## manganese diphosphide (MnP2) [C2/m]
DFT (r2SCAN) results
largest atomic moment: 1.22 μB
magnetisation: 0.00 T
size of the spin polarisation at Fermi level: 0.0 %
lead of parallel spins over the best other order: -82.3 meV per magnetic atom

## La9Ni2Sb3As6 [P-3m1]
DFT (r2SCAN) results
formation energy: -1.54 eV/atom

## Cu2InGaS4 [I-4]
DFT (r2SCAN) results
net magnetic moment: 0.00 μB/atom

## BaMn2O4 [Ama2]
r²SCAN+U+rVV10 results
volume: 13.0 Å³/atom

## Mg2NiNF3 [P4/mmm]
r²SCAN+rVV10 results
largest atomic moment: 1.58 μB
magnetisation: 0.00 T
lead of parallel spins over the best other order: -149 meV per magnetic atom

## Y2O3 [R-3c]
DFT-PBE results
volume: 14.8 Å³/atom
lab value: Y2O3 (Ia-3): volume = 14.81 Å³/atom (diffraction)

## potassium ruthenate (K2RuO4) [P-3m1]
DFT (r2SCAN) results
formation energy: -1.46 eV/atom

## MnVF6 [P21/c]
DFT (r2SCAN) results
volume: 12.9 Å³/atom

## CaNiSb [P4/nmm]
r²SCAN+rVV10 results
net magnetic moment: 0.00 μB/atom

## Sn3S13 [P21/m]
r²SCAN+rVV10 results
formation energy: -0.27 eV/atom

## Cs3LuCl6 [P21/c]
DFT (r2SCAN) results
formation energy: -2.46 eV/atom

## β-tin-type indium antimonide [I-4m2]
r²SCAN+rVV10 results
formation energy: -0.04 eV/atom
lab value: InSb (F-43m): formation enthalpy = -30.5 kJ/mol (298.15 K)

## Y3SbTe3 [R3m]
r²SCAN+rVV10 results
volume: 33.2 Å³/atom

## NaMgSCl7 [R3]
DFT (r2SCAN) results
formation energy: -1.12 eV/atom

## NbTcAl [Cmcm]
DFT (r2SCAN) results
net magnetic moment: 0.00 μB/atom

## LiBeVO4 [I212121]
DFT (r2SCAN) results
volume: 9.8 Å³/atom